{"formula": "C15 NbCr₂", "case": "-0.8% uniaxial strain along [001]", "measured": "unstrained NbCr2 (Fd-3m): volume = 14.13 Å³/atom (diffraction)", "xc": "PET-OMat-S (machine-learned potential)", "volume [Å³ per atom]": 14.0}
{"formula": "Mg₂AuCu", "sg": "P4/mmm", "xc": "DFT-r2SCAN", "formation energy [eV per atom]": -0.34}
{"formula": "ZnPb₃Te₄", "sg": "P4̄3m", "xc": "SevenNet-l3i5+D3(BJ) (machine-learned potential)", "volume [Å³ per atom]": 41.8}
{"formula": "VCu", "sg": "Pm-3m", "case": "on the lattice of VRu", "xc": "DFT-r2SCAN", "density of states within about 0.2 eV of the Fermi level [states/eV per atom]": 0.841, "mean Fermi velocity [10⁵ m/s]": 2.027}
{"formula": "YScO3", "sg": "R32", "xc": "DFT-HSE06", "computed smallest direct gap [eV]": 6.268}
{"formula": "AuNi₂Zn", "sg": "I4̄m2", "xc": "TM", "volume [Å³ per atom]": 12.6}
{"formula": "TiNbVW", "sg": "F4̄3m", "xc": "mBEEF", "density of states within about 0.2 eV of the Fermi level [states/eV per atom]": 1.603, "mean Fermi velocity [10⁵ m/s]": 3.891}
{"formula": "PtPd₂Al", "sg": "I4/mcm", "xc": "DFT-r2SCAN", "density of states within about 0.4 eV of the Fermi level [states/eV per atom]": 0.545}
{"formula": "ordered In₀.₂Ga₀.₈As", "sg": "Imm2", "measured": "In0.2Ga0.8As (alloy, F-43m): band gap = 1.13 eV (film, 300 K, direct; epitaxial single crystal on (100) GaAs, n = 1e17-1e18 cm-3, electroreflectance)", "xc": "DFT-HSE06", "computed smallest direct gap [eV]": 1.018}
{"formula": "Ca₂HgF₆", "sg": "Immm", "case": "+2.4% biaxial strain in the (001) plane, other dimensions held", "xc": "DFT-r2SCAN", "computed smallest direct gap [eV]": 3.644}
{"formula": "Gd₂Ni₂GeSi", "sg": "P6̄m2", "xc": "DFT-HSE06", "computed band gap [eV]": 0.00}
{"formula": "γ''-NbNi3", "sg": "I4/mmm", "measured": "volume = 12.14 Å³/atom (diffraction)", "xc": "DFT-r2SCAN", "volume [Å³ per atom]": 12.1}
{"formula": "Ba₄BiTeSBr", "sg": "I4̄m2", "xc": "r²SCAN+SOC", "electron effective mass [electron masses]": 0.37}
{"formula": "TiV3NiZn", "sg": "I4/mmm", "xc": "r²SCAN+rVV10", "remark": "doubtful: the cell and its end members may not have kept one structure", "energy of mixing from Ti4NiZn and V4NiZn in the P4/mmm structure [meV/atom]": 57.76}
{"formula": "CsMg4PAs2", "sg": "P4/mmm", "case": "-2% biaxial strain in the (100) plane", "xc": "DFT-PBEsol", "remark": "doubtful", "static dielectric constant": 13.2}
{"formula": "TiHfAu", "sg": "P-3m1", "xc": "DFT-PBEsol", "density of states within about 0.2 eV of the Fermi level [states/eV per atom]": 1.095, "shear modulus (Hill average) [GPa]": 33.10, "Young's modulus (Hill average) [GPa]": 92.01, "elastic constant C11 [GPa]": 195.7, "elastic constant C12 [GPa]": 103.0, "elastic constant C13 [GPa]": 98.33}
{"formula": "GaBAs₂", "sg": "P4̄m2", "case": "at 12 GPa", "xc": "DFT-r2SCAN", "lowest optical phonon at the zone centre (negative if imaginary) [cm⁻¹]": 104.8, "mean lattice thermal conductivity at 300 K [W/(m K)]": 76.41, "lattice thermal conductivity across the c axis at 300 K [W/(m K)]": 82.28, "lattice thermal conductivity along the c axis at 300 K [W/(m K)]": 64.66, "mean lattice thermal conductivity at 300 K with a single isotope of each element [W/(m K)]": 80.21}
{"formula": "CaCdGe", "sg": "P4/nmm", "xc": "DFT-HSE06", "bulk modulus [GPa]": 51}
{"formula": "rock-salt barium oxide", "case": "-0.5% biaxial strain in the (110) plane", "measured": "unstrained BaO (Fm-3m): band gap = 3.95 eV", "xc": "DD-r²SCANH", "computed band gap [eV]": 4.11}
{"formula": "Cs₂LiIrCl₆", "sg": "Fm3̄m", "xc": "DFT (LDA)", "hole mass (harmonic mean over directions) [m_e]": 2.287}
{"formula": "TaHfWMo", "sg": "F4̄3m", "xc": "MS2", "density of states within about 0.2 eV of the Fermi level [states/eV per atom]": 1.117, "mean Fermi velocity [10⁵ m/s]": 5.658}
{"formula": "Sb2PS2", "sg": "C2/m", "xc": "r²SCAN+D3(BJ)", "formation energy [eV per atom]": -0.25}
{"formula": "NbPt₂Cu", "sg": "P4/mmm", "xc": "DFT-HSE06", "density of states within about 0.2 eV of the Fermi level [states/eV per atom]": 0.803, "mean Fermi velocity [10⁵ m/s]": 3.751}
{"formula": "Lu₃Sc₃TaO₁₂", "sg": "R3", "xc": "HSE03", "remark": "doubtful: the average over energy may be far from the value at the Fermi level itself, and can even change the other way", "density of states within about 0.4 eV of the Fermi level [states/eV per atom]": 0.509}